Cu4TiTe2S2 in Fmm2, #42 | DFT-PBEsol | V/N 19.7 Å³ per atom
Sr4SnSi2GeO12 in P1, #1 | DFT-PBEsol | bulk modulus 64 GPa
ZrPtAl in P-62m, #189 | hybrid DFT (HSE06) | lowest Γ-point phonon frequency excluding acoustic modes (imaginary reported as negative) 105.3 cm^-1
MgAg2SiSe4 in I-42m, #121 | hybrid DFT (HSE06) | V/N 25.4 Å³ per atom
V2MoO8 in Cmm2, #35, uniaxial strain ε = -0.75% along [010] | DFT (r2SCAN) (remark: without LO-TO splitting) | highest phonon wavenumber at q = 0 (without LO–TO splitting) 1014 cm^-1
In2SnPb in I-4m2, #119 | PET-OMAD-S (machine-learned potential) (remark: doubtful: it relaxed to a cell whose proportions differ from the given one's by over 8%; without LO-TO splitting) | highest phonon wavenumber at q = 0 (without LO–TO splitting) 93 cm^-1
GaNbO4 (gallium orthoniobate) in C2/m, #12, under biaxial strain of -0.75% in the (001) plane | DD-PBE0 | calculated E_gap 5.79 eV
GeBi2Te4 in R3m, #160 | DFT (LDA) (remark: without LO-TO splitting) | highest phonon wavenumber at q = 0 (without LO–TO splitting) 177 cm^-1 [observed: GeBi2Te4 (R-3m): highest zone-centre phonon = 152 cm⁻¹ (single crystal, 300 K, Raman scattering)]
SrZnPtO4 in P2/m, #10 | DFT (r2SCAN) | average bond length from Zn to its 6 closest atoms 2.142 Å | average bond length from Sr to its 6 closest atoms 2.500 Å
Cs2ZnF5 in P4/mmm, #123, under biaxial strain of -2% in the (001) plane | MS-PBEl (remark: doubtful: the average over energy may be far from the value at the Fermi level itself, and can even change the other way) | DOS within ~0.2 eV of EF 0.875 states/eV per atom
Rh2CuSi2 in P4/mbm, #127 | DFT (r2SCAN) | DOS within ~0.2 eV of EF 0.203 states/eV per atom
Ba2P in I4/mmm, #139, in the unit cell of Ba2As | DFT-PBEsol | DOS within ~0.2 eV of EF 0.612 states/eV per atom
CaMg2PAs in P3m1, #156 | DFT (LDA) (remark: without LO-TO splitting) | highest phonon wavenumber at q = 0 (without LO–TO splitting) 318 cm^-1
CaAlIn5 in P4/mmm, #123 | hybrid DFT (HSE06) (remark: doubtful: it includes the strain energy of another functional's geometry) | ΔEf -0.15 eV per atom
Ga4TeSeS2 in Cm, #8, under biaxial strain of -1% in the (100) plane | rVV10 | ΔE vs. the undeformed cell 1.615 meV atom⁻¹ | mean biaxial stress (tension positive) -1.014 GPa
Nb2In in I4/mmm, #139 | PBEsol+SOC (remark: without LO-TO splitting) | highest phonon wavenumber at q = 0 (without LO–TO splitting) 199 cm^-1
Sr2GaPO6 in Fm-3m, #225 | DFT-PBEsol (remark: doubtful) | mean electronic dielectric constant ε∞ 4.366 | lattice thermal conductivity (κxx + κyy + κzz)/3 at 300 K 7.486 W/mK | lattice thermal conductivity (κxx + κyy + κzz)/3 at 300 K with one isotope per element 7.515 W/mK | polarization-averaged long-wavelength refractive index 2.089
ordered Zn0.2Hg0.8Se in I-4, #82 | DFT-PBEsol | ΔEf -0.30 eV per atom
Cs2AuAs in Cmcm, #63, 8 GPa | DFT (r2SCAN) (remark: doubtful) | static dielectric constant 11.5
Mg2NiZn in Fm-3m | DFT (r2SCAN) | density ρ 4.699 g/cm^3 | avg. NN distance rNN 2.706 Å | unit cell dimension a 6.250 Å | mean Zn-site bond distance (CN = 8) 2.706 Å
Sc4GaN5 in I4/m | DFT-PBEsol | direction-averaged hole mass mh (harmonic mean) 0.390 m₀ | shear modulus (VRH average) 142.2 GPa | VRH-averaged elastic modulus E 348.6 GPa | elastic modulus C11 382.4 GPa | elastic modulus C12 132.0 GPa
In3BP4 in Pmm2, #25 | DFT (r2SCAN) | V/N 21.6 Å³ per atom
C2H3AgClN in P2_1/m, #11 | HSE06+D3(BJ) | calculated E_gap 4.50 eV
H6O2ICl in R3m, -2% biaxial strain in the (0001) plane | rVV10 | V/N 13.8 Å³ per atom